First-principles data

lanthanum tantalate in Cmc21, no. 36 was studied in r2SCAN meta-GGA (remark: without LO-TO splitting), where its maximum zone-center phonon frequency (no LO-TO splitting) equals 828 cm-1. In experiments on LaTaO4 (P21/c), the highest zone-centre phonon is 832 cm⁻¹ (polycrystal, 97.5% dense, infrared reflectivity fit).
Within r2SCAN meta-GGA, alpha-bismuth(III) oxide (remark: without LO-TO splitting) is found to have a maximum zone-center phonon frequency (no LO-TO splitting) of 543 cm-1.
cubic Rb2KInF6 was studied in HSE06 hybrid DFT (remark: without LO-TO splitting), where its maximum zone-center phonon frequency (no LO-TO splitting) equals 515 cm-1. When Rb2KInF6 (Fm-3m) is measured, the highest zone-centre phonon is 507 cm⁻¹ (Raman scattering).
Na3Sn2Cl7 in P1, no. 1 was studied in r²SCAN+rVV10 (remark: without LO-TO splitting), where its maximum zone-center phonon frequency (no LO-TO splitting) equals 237 cm-1.
Within r2SCAN meta-GGA, Cs2SbF7 in Fm-3m, no. 225 (remark: without LO-TO splitting) is found to have a maximum zone-center phonon frequency (no LO-TO splitting) of 643 cm-1.
CsSrAsO4 in Cmcm was studied in r2SCAN meta-GGA (remark: without LO-TO splitting), where its maximum zone-center phonon frequency (no LO-TO splitting) equals 846 cm-1.
Within r2SCAN meta-GGA, SbAsF6 in Fdd2, no. 43 (remark: without LO-TO splitting) is found to have a maximum zone-center phonon frequency (no LO-TO splitting) of 701 cm-1.
Within r2SCAN meta-GGA, niobium oxyphosphate in Cc, no. 9 (remark: without LO-TO splitting) is found to have a maximum zone-center phonon frequency (no LO-TO splitting) of 1157 cm-1.
Within r2SCAN meta-GGA, KBi2ScO6 in R3, no. 146 (remark: without LO-TO splitting) is found to have a maximum zone-center phonon frequency (no LO-TO splitting) of 689 cm-1.
K2Zr3OF12 in R-3m, no. 166 was studied in r2SCAN meta-GGA (remark: without LO-TO splitting), where its maximum zone-center phonon frequency (no LO-TO splitting) equals 667 cm-1.
Cs3BiF6 in Fm-3m, no. 225 was studied in HSE06 hybrid DFT (remark: without LO-TO splitting), where its maximum zone-center phonon frequency (no LO-TO splitting) equals 460 cm-1.
K2Na2Se3S3 in P1 was studied in r²SCAN+rVV10 (remark: without LO-TO splitting), where its maximum zone-center phonon frequency (no LO-TO splitting) equals 357 cm-1.
lithium peroxide in Pnma, no. 62 was studied in r2SCAN meta-GGA (remark: without LO-TO splitting), where its maximum zone-center phonon frequency (no LO-TO splitting) equals 873 cm-1. As measured, Li2O2 (P63/mmc) has a highest zone-centre phonon of 788 cm⁻¹ (powder, Raman).
Within r²SCAN+rVV10, LaBi3S6 in Pmc21, no. 26 (remark: without LO-TO splitting) is found to have a maximum zone-center phonon frequency (no LO-TO splitting) of 304 cm-1.
Al10SiO17 in P63mc, no. 186 was studied in HSE06 hybrid DFT (remark: without LO-TO splitting), where its maximum zone-center phonon frequency (no LO-TO splitting) equals 1269 cm-1.
PtGeS in Pca21, no. 29 was studied in r2SCAN meta-GGA (remark: without LO-TO splitting), where its maximum zone-center phonon frequency (no LO-TO splitting) equals 363 cm-1.
Within HSE06 hybrid DFT, Li3Lu(BO3)2 in P-3, no. 147 (remark: without LO-TO splitting) is found to have a maximum zone-center phonon frequency (no LO-TO splitting) of 1261 cm-1.
Si3(BO3)4 in I-43d, no. 220 was studied in r²SCAN+rVV10 (remark: without LO-TO splitting), where its maximum zone-center phonon frequency (no LO-TO splitting) equals 1498 cm-1.
Within r2SCAN meta-GGA, NaAlSiS4 in I-4, no. 82 (remark: without LO-TO splitting) is found to have a maximum zone-center phonon frequency (no LO-TO splitting) of 586 cm-1.
Within r²SCAN+rVV10, CaBeB2O5 in C2, no. 5 (remark: without LO-TO splitting) is found to have a maximum zone-center phonon frequency (no LO-TO splitting) of 1423 cm-1.
TlGeI2Cl in Cm was studied in r²SCAN+rVV10 (remark: without LO-TO splitting), where its maximum zone-center phonon frequency (no LO-TO splitting) equals 253 cm-1.
CaPbHgF6 in P3m1 was studied in r2SCAN meta-GGA (remark: without LO-TO splitting), where its maximum zone-center phonon frequency (no LO-TO splitting) equals 377 cm-1.
Within HSE06 hybrid DFT, TiNF in Imma (remark: without LO-TO splitting) is found to have a maximum zone-center phonon frequency (no LO-TO splitting) of 784 cm-1.
Within r2SCAN meta-GGA, TlReO4 in P-4 (remark: without LO-TO splitting) is found to have a maximum zone-center phonon frequency (no LO-TO splitting) of 988 cm-1.